Simulation summary

Crystal & Space group & System & Method & Result & observed \\
\hline
BeI2 & Ibam, no. 72 & - & HSE06+D3 & computed band gap Eg 4.7 eV & - \\
CsLi2Tl2ScF8 & P-3m1 & - & DFT-r2SCAN & computed band gap Eg 5.4 eV & - \\
CdCsBr2Cl & P4/mmm, no. 123 & - & DFT-r2SCAN & net spin moment 0.0 μ_B/atom & - \\
Ga2BP3N8 & R3, no. 146 & - & DFT-r2SCAN & average volume per atom 10 A^3/atom & - \\
WTa2B2 & P4/mbm, no. 127 & - & DFT-r2SCAN & G 224 GPa; Young's modulus 539 GPa & - \\
Sn3TeSe2 & Pnma, no. 62 & temperature: 300 & derived from AMSET without the carriers' screening of phonons (r2SCAN's bands fitted to HSE06's, with spin-orbit coupling), and from the phonons' Boltzmann equation (r2SCAN+rVV10) & peak n-type ZT at 600 K with the lattice thermal conductivity scaled from 300 K 1.53 & - \\
CuLi2Sb & F-43m, no. 216 & - & r2SCAN+rVV10 & ρ 5.36 g/cm³; energy above the convex hull of competing phases 32 meV per atom; cohesive energy per atom 3.01 eV per atom & - \\
AuCu9Ca2(010) surface & Pmmm, no. 47 & - & DFT-r2SCAN & surface formation energy 1.1 J m⁻² & - \\
Ga4ZnIr3(112) surface & P-4n2, no. 118 & - & DFT-r2SCAN & work function Φ 4.7 eV & - \\
KNb3O6(SeO3)2 & R32 & - & r2SCANh, of the electrons alone, at long wavelengths & birefringence 0.323; refraction index 1.918 & - \\
Nb2ZrC3 & P6_3/mmc, no. 194 & - & r2SCAN with the coupling to phonons & r2SCAN electronic specific heat coefficient γ, including any spin-orbit correction 6.49 mJ/(mol K²) & - \\
InScSe2 & R-3m, no. 166 & carriers: both & HSE06 with spin-orbit coupling where it matters, over all directions & CBM effective mass 0.88 m_0 & - \\
In3Li2Ge3 & P-6m2, no. 187 & - & DFT-r2SCAN & ΔHf -0.2 eV per atom & - \\
MgBeS2 & Pna21 & - & r2SCAN+rVV10 & ρ 2.24 g/cm³; energy above the convex hull of competing phases 68 meV per atom; cohesive energy per atom 4.36 eV per atom & - \\
ordered Zr0.75Ti0.25N & P-6m2, no. 187 & - & DFT-PBEsol & ΔHf -1.9 eV per atom & - \\
columbite-type V2MgO6 & - & - & DFT-HSE06 & average volume per atom 10 A^3/atom & V2MgO6 (C2/m): volume 11.28 Å³/atom (diffraction) \\